First-principles data

At the HSE06 level, the (11-20) surface of CsInBiH (space group P3m1) (4.8 Å thick film) shows a calculated smallest direct gap of 1.713 eV.
According to r²SCAN, Au$_{Ge}$ in Heusler FeCo$_2$Ge (space group Fm-3m) (1-in-8 replacement) has a DOS near E$_F$ (about ±0.4 eV) of 0.303 states/eV per atom, a total spin moment m$_s$ of the cell of 45.15 μB and a largest local magnetic moment (spin contribution) of 3.096 μB.
At the mTASK level, Bi$_{Sc}$ (15-fold site) in Sc$_5$Si$_3$ (space group P6$_3$/mcm) (1-in-20 replacement) shows a DOS near E$_F$ (about ±0.4 eV) of 0.485 states/eV per atom.
At the HSEsol level, CaYCu$_2$Ga$_4$ (space group Amm2) shows a DOS near E$_F$ (about ±0.2 eV) of 0.225 states/eV per atom.
At the r²SCAN level, the (100) surface of Ti$_3$CuGa$_3$ (space group C2/m) (9.8 Å thick film) shows a DOS near E$_F$ (about ±0.2 eV) of 0.893 states/eV per atom.
According to r²SCAN, Cd$_{In}$ (site 3 of 3) in In$_3$Ga$_3$AlP$_7$ (space group R3m) (1-in-9 replacement) has a lattice parameter a of 3.980 Å, a cell length c of 68.97 Å, a mean dopant-site bond length (CN = 4) of 2.511 Å and a relative change in mean atomic volume of -0.253 %.
At the r²SCAN level, MoN (space group Pm-3m) shows a cell volume per atom of 11.5 Å³ per atom. As measured, MoN (P63mc) has a volume of 10.01 Å³/atom (diffraction).
At the PBEsol level, a slab model of the (10-10) surface of Sc$_3$RhCu$_2$ (slab thickness ca. 8 Å, Miller indices {211} in the underlying cubic lattice, Ag substitution at the outermost Cu positions) shows a nearest-neighbor distance averaged over all atoms of 2.656 Å, a distance between the outermost atomic planes of 6.759 Å and a distance from a substituted site to the nearest host atom in the film of 2.798 Å.
According to r²SCAN, CsYTe$_2$ (space group Cmcm) has a calculated E$_g$ of 1.71 eV.
According to HSE06, the (110) surface of LaAuCuGa2 (space group P4/nmm) (4.3 Å film) has a workfunction of 3.87 eV.
According to PBEsol, the (100) surface of BaMgIn3 (space group I-4m2) (4.8 Å film) has a workfunction of 3.34 eV.
At the PBEsol level, the (110) surface of YAuAgIn (space group F-43m) (4.9 Å thick film) shows a surface formation energy of 1.10 J/m^2.
At the r²SCAN level, the (10-11) surface of Y$_4$Ru$_2$Ag (space group R-3m) (8.2 Å thick film) shows a workfunction of 2.45 eV.
According to PET-OMat-S (machine-learned potential), ordered Hf$_{0.75}$Zr$_{0.25}$IrSb (space group P-42m) has a Debye characteristic temperature from elastic data of 268.5 K.
At the mBEEF level, R-phase BiFeO$_3$ shows a largest local magnetic moment (spin contribution) of 3.976 μB. When it is measured, the ordered moment is 3.7 μB (perovskite, for Fe, neutron diffraction).
At the GAM level, BaPbTiSnO6 (space group Pmmm) shows a one-third of the trace of the high-frequency dielectric tensor of 6.106 and a direction-averaged n(0) of 2.471.
According to HSE06, a slab model of the (101) surface of TaRu$_5$Si$_4$ (about 9 Å thick, orientation given in the ordered crystal's axes, with cobalt in place of the outermost ruthenium) has a calculated E$_g$ of 0.00 eV.
At the PBEsol level, neutral V$_{Zr}$ (site 2 of 3) in Zr$_5$C$_3$Sn$_2$ (space group P-1) (30-atom simulation cell, with respect to the elemental phases) shows a defect formation energy of 4.92 eV.
According to PBEsol, Fe$_4$Ru$_8$MgInGa$_2$ (space group I4/mmm) has a net spin moment of 0.73 μ_B/atom.
According to WC, the (001) surface of PdSbF$_6$ (space group Fm-3m) (8.3 Å thick film) (remark: doubtful: this method may have relaxed the cell to another structure than the given one) has a workfunction of 7.37 eV.
According to MACE-MPA-0 (machine-learned potential), BaIrO$_3$ (space group P6$_3$mc) has an E$_f$ of -1.75 eV/atom.
According to HSE06, the (001) surface of AgAuTe (space group C2/m) (5.6 Å thick film) (remark: doubtful: it includes the strain energy of another functional's geometry) has a surface formation energy of 0.22 J/m^2.
According to HSE06, the (010) surface of InGaAlP3 (space group Cc) (5.9 Å film) has a CBM depth below vacuum of 4.41 eV.
According to r²SCAN, neutral V$_{C}$ (site 3 of 3) in ordered Hf$_{0.2}$Zr$_{0.8}$C (space group C2/m) (calculated in a cell of 30 atoms) has a mean outward NN displacement Δr around the defect of 0.113 Å and a maximum change in position of a host atom of 0.115 Å.
According to HSE12s, the (11-20) surface of KCaBiI6 (space group P312) (15.8 Å film) has a CBM depth below vacuum of 3.97 eV.
According to r²SCAN, a neutral Ar interstitial in BaN3Cl (space group P21/m) (30-atom cell, from the pure elements) has a defect formation energy of 2.03 eV.
At the WC level, NbW2Mo (space group F-43m) shows a DOS near E$_F$ (about ±0.2 eV) of 0.444 states/eV per atom and a mean Fermi velocity ⟨v$_F$⟩ of 7.568 10⁵ m/s.
At the HSE06 level, CaAuAl (space group P-62m) shows a calculated E$_g$ of 0.00 eV.
At the HSE06+D3(BJ) level, 1T-NbS$_2$ shows a DOS near E$_F$ (about ±0.4 eV) of 0.422 states/eV per atom.
According to r2SCAN+D3(BJ)-ATM, In substituting for Zn (site 2 of 8) in Zn8S3Se4Te (space group P3m1) (1 in 24) has a substitution energy of 1.85 eV.
At the PBEsol level, neutral V$_{Ge}$ (site 1 of 6) in ordered Sn$_{0.5}$Ge$_{0.5}$ (space group P3m1) (calculated in a cell of 36 atoms) shows a DOS near E$_F$ (about ±0.4 eV) of 0.270 states/eV per atom.
At the r2SCAN+SOC level, a neutral Au-on-Pd antisite (site 4 of 5) in Pd14AuBi (space group P4/mmm) (32-atom cell) shows a DOS near E$_F$ (about ±0.4 eV) of 1.235 states/eV per atom.